In$_6$NP$_2$As$_3$ [P3m1, trigonal] (-1% isotropic strain within the (0001) plane) was studied in HSE06, where its computed electronic band gap equals 0.00 eV.

Within PET-OMat-S (machine-learned potential), TaTi$_2$Mo$_5$ [I4/mmm, tetragonal] (remark: without LO-TO splitting) is found to have a highest Γ-point phonon frequency of 273 1/cm.

Fe$_8$Ga$_2$AlZn [P$\bar{1}$, triclinic] was studied in LDA (remark: doubtful: it includes the strain energy of another functional's geometry), where its mixing energy relative to Fe$_4$GaAl and Fe$_4$GaZn in the C2/m structure equals -5.399 meV atom⁻¹.

Within HSE06, Pd4Al3Ga [Im-3m] is found to have a computed electronic band gap of 0.00 eV.

CuAlGe [F-43m] was studied in PBEsol, where its average volume per atom equals 16.5 Å³ per atom.

Within r2SCAN, CdHOBr [P6$_3$mc, hexagonal] ((0001) plane strained biaxially by +4.5%, remaining dimensions unchanged) is found to have an average nearest-neighbor distance of 1.802 Å, a shortest bond length from Cd to its first coordination sphere of 2.379 Å and a distance from Cd to its farthest first-shell neighbor of 2.379 Å.

diplatinum silicide [I4/mmm, tetragonal] (+2.4% isotropic strain within the (100) plane) was studied in r2SCAN, where its average volume per atom equals 15.7 Å³ per atom. Experiment gives unstrained Pt2Si (I4/mmm) a volume of 15.49 Å³/atom (diffraction).

LuSc$_3$S$_4$F$_4$ [I4mm, tetragonal] (+0.75% isotropic strain within the (110) plane) was studied in r2SCAN (remark: doubtful), where its static k value equals 22.2.

Cd2Zn2SSe3 [Amm2] was studied in CAM-B3LYP, where its lowest optical-branch frequency at the BZ center (negative for an imaginary mode) equals 45.27 1/cm.

Cu$_2$CdGeSeSTe$_2$ [Cm, monoclinic] was studied in OFR2, where its near-Fermi-level density of states (DOS, window half-width ≈ 0.2 eV) equals 0.041 states/eV per atom.

Within PBEsol, B$_2$PBi [R3m, rhombohedral] is found to have an average volume per atom of 15.6 Å³ per atom.

Within HSE06, AgInSSe [Cc, monoclinic] is found to have a formation energy of -0.56 eV per atom.